{"compound": "AuCdY₂", "space_group": "Fm3̄m, No. 225", "method": "BLYP", "DOS near E_F (about ±0.2 eV) [states/eV per atom]": 0.815, "avg. Fermi velocity v_F [10⁵ m/s]": 3.863}
{"compound": "Li₂Nb₂O₇Sr", "space_group": "I4/mmm, No. 139", "method": "r2SCAN", "lattice parameter a [Å]": 3.961, "unit-cell edge length c [Å]": 17.95, "ρ [g/cc]": 4.711, "mean NN distance [Å]": 2.030, "experiment": "a = 3.958, c = 18.011 Å (diffraction)"}
{"compound": "Ba₂Fe₂O₅ (dibarium ferrite)", "space_group": "P4/mmm, No. 123", "system": "90° spin spiral", "method": "HSE06", "remark": "doubtful", "energy relative to the FM-initialized state [meV per Fe atom]": -109.7}
{"compound": "CaPb₂SrTe₄", "space_group": "Imma, No. 74", "system": "ordering with Imma symmetry, 62% of pairs unlike", "method": "r2SCAN", "electron band mass [m0]": 0.16}
{"compound": "Co₂Fe₃Ni₆Pd", "space_group": "Pmm2, No. 25", "method": "MACE-MPA-0 (machine-learned potential)", "cell volume per atom [A^3/atom]": 11.7}
{"compound": "AgPdSn₄", "space_group": "P4/mmm, No. 123", "method": "PBEsol", "bulk elastic modulus [GPa]": 78}
{"compound": "C10H7I2NO3S", "space_group": "P-1", "method": "SevenNet-0+D3(BJ) (machine-learned potential)", "remark": "doubtful: it relaxed to a cell whose proportions differ from the given one's by over 8%", "cell volume per atom [A^3/atom]": 12.8}
{"compound": "NaCl-type cadmium sulphide", "method": "r2SCAN", "electron band mass [m0]": 0.23, "experiment": "CdS (phase not stated): electron mass = 0.2 m_e (isotropic)"}